| Formula | Symmetry | System | Functional | Remark | Calculated minimum vertical band gap [eV] | observed |
|---|---|---|---|---|---|---|
| cassiterite (stannic oxide) | - | (001) surface plane, film 4.8 angstroms in thickness | PBE0@PBE | - | 3.006 | bulk SnO2 (tetragonal, P42/mnm): band gap 3.6 eV |
| Sc4InN5 | I4/m | (001) surface, 6.8 Å film | DFT (PBE) | - | 1.235 | - |
| 2H-gallium antimonide | - | - | HSE06@PBE | - | 0.679 | GaSb (P63mc): band gap 0.84 eV (nanostructure, monochromated valence EELS onset) |
| quartz (silicon dioxide) | No. 154 | (0001) surface plane, film 5.5 angstroms in thickness | HSEsol | - | 5.237 | bulk SiO2 (P42/mnm): optical gap 8.75 eV (single crystal, 290 K, optical absorption threshold) |
| MgZnO2 | P3m1 | (11-20) surface, 4.9 Å film | HSE06@PBE | - | 3.866 | MgZnO2 (alloy, P63mc): band gap 4.5 eV (film) |
| Mg2Si | Fm-3m | - | DFT (PBEsol) | doubtful: the gap is so narrow that the bands may be crossed or inverted | 1.887 | smallest direct gap 2.17 eV |
| B2NP | No. 156 | (11-20) surface plane, film 4.3 angstroms in thickness | HSE06@PBE | - | 1.631 | - |
| rock-salt silver(I) iodide | - | (110) surface plane, film 12.7 angstroms in thickness | PBE0@PBE | - | 2.596 | bulk AgI (wurtzite, P63mc): band gap 2.8 eV (300 K) |
| hafnia | - | (001)-oriented slab, film thickness ~8 Å | HSE06@PBE | - | 4.808 | - |
| Sn2PbSSe2 | No. 164 | (10-10) surface plane, film 7.3 angstroms in thickness | hybrid DFT (HSE06) | - | 1.028 | - |
| wurtzite InP | P63mc | (10-10) surface, 14.4 Å film | PBE+D3 | - | 0.875 | InP (P63mc): band gap 1.42 eV (nanostructure, 300 K, photoluminescence) |
| diamond cubic silicon | No. 227 | (111) surface plane, d_slab = 12.6 Å, hydrogen termination | SCAN | - | 2.132 | bulk Si (diamond structure, Fd-3m): smallest direct gap 3.35 eV (at Gamma point) |